Calculated properties

compound  symmetry  system  functional  average volume per atom [Å3/atom]  lab value
AuGa2  Fm-3m  -  CHGNet 0.3.0 (machine-learned potential)  20.0  volume 18.57 Å³/atom (diffraction)
HfCo2PdSi4  Pm  -1.5% biaxial strain in the (010) plane  PBE  13.9  -
ordered Hf0.5Ti0.5N  P-6m2  uniaxial strain ε = +2% along [1-100]  PBEsol  10.5  -
Ge3C  P3m1  -  GFN1-xTB (tight binding)  18.4  -
WMoS4  P-6m2  +2.25% biaxial strain in the (0001) plane  optB88-vdW  19.1  -
ordered Sn0.2Si0.3Ge0.5  Imm2  -  GFN1-xTB (tight binding)  24.8  -
bcc K  -  -  PET-MAD-S 1.6 (machine-learned potential)  75.4  volume 72.23 Å³/atom (78 K, diffraction)
ordered W0.5Mo0.5Si2  P2  ε_biax = -2.4% in the (001) plane  PET-OMAD-S (machine-learned potential)  12.8  -